alpha-BeCl2 (Ibam) by revPBE+D3 -> cell parameter a 5.110 angstrom, b 9.760 angstrom, cell length c 5.179 angstrom [experiment: a = 5.285, b = 9.807, c = 5.227 Å (diffraction, on the paper's own axes)]
Hf3Si2 (P4/mbm) by DFT-PBEsol -> cell parameter a 6.976 angstrom, cell length c 3.610 angstrom [experiment: a = 7 Å (U3Si2 type)]
cubic O$_{6}$Os$_{2}$Rb (Fd$\bar{3}$m) by revTPSS -> cell parameter a 10.177 angstrom [experiment: a = 10.114 Å (β-pyrochlore)]
LiSrBO3 (P21/c) by RPBE -> cell parameter a 6.819 angstrom, b 6.743 angstrom, cell length c 8.025 angstrom, beta 124.43 deg [experiment: a = 6.476, b = 6.684 Å (diffraction, on the paper's own axes)]
orthorhombic Ba$_{2}$YCu$_{4}$O$_{8}$ (Y-124) (Cmmm) by DFT-r2SCAN -> cell parameter a 3.859 angstrom, b 27.075 angstrom, cell length c 3.858 angstrom [experiment: a = 3.842, c = 27.235 Å (orthorhombic Y124, Ammm, ceramic, Ammm setting, X-ray diffraction, on the paper's own axes)]
spinel CdCr2S4 (Fd-3m) by DFT-PBEsol -> cell parameter a 10.153 angstrom [experiment: a = 10.247 Å (cubic spinel, 300 K, X-ray diffraction)]
Ba2BiInSe5 (Cmc21) by revPBE+D3 -> cell parameter a 4.304 angstrom, b 18.894 angstrom, cell length c 13.112 angstrom [experiment: a = 4.328, b = 19.117, c = 13.181 Å (293 K, diffraction, on the paper's own axes)]
tetragonal CoF$_{2}$ (cobalt(II) fluoride) (P4$_{2}$/mnm) by vdW-DF2 -> cell parameter a 4.781 angstrom, cell length c 3.280 angstrom [experiment: a = 4.695, c = 3.18 Å (diffraction)]
FeSi-type GaPd by r2SCANh -> cell parameter a 4.892 angstrom [experiment: a = 4.89 Å (FeSi type)]
BaIn2O4 (P21/c) by HSEsol -> cell parameter a 10.323 angstrom, b 5.784 angstrom, cell length c 14.310 angstrom, beta 110.06 deg
defect chalcopyrite zinc gallium selenide by r2SCANh -> cell parameter a 5.564 angstrom, cell length c 10.912 angstrom [experiment: a = 5.496, c = 10.99 Å (defect chalcopyrite, 298 K, structure uncertain)]
orthorhombic Hg$_{3}$K$_{2}$S$_{8}$Sn$_{2}$ (Aea2) by RPBE -> cell parameter a 20.642 angstrom, b 10.292 angstrom, cell length c 9.427 angstrom [experiment: a = 19.563, b = 9.853, c = 8.467 Å (293 K, diffraction, on the paper's own axes)]
auricupride (AuCu$_{3}$) by SCAN -> cell parameter a 3.713 angstrom [experiment: a = 3.75 Å (L1_2)]
fluorite-type cobalt disilicide (Fm$\bar{3}$m) by DFT-HSE06 -> cell parameter a 5.296 angstrom [experiment: a = 5.36 Å (fluorite, 298 K)]
pyrochlore yttrium dititanate (Fd$\bar{3}$m) by r2SCAN0 -> cell parameter a 10.037 angstrom [experiment: a = 10.093 Å (pyrochlore, 273 K, regression of lattice parameter data, value at 0 C)]
schafarzikite (FeO$_{4}$Sb$_{2}$) by vdW-DF2 -> cell parameter a 8.891 angstrom, cell length c 6.125 angstrom [experiment: a = 8.609, c = 5.917 Å (tetragonal)]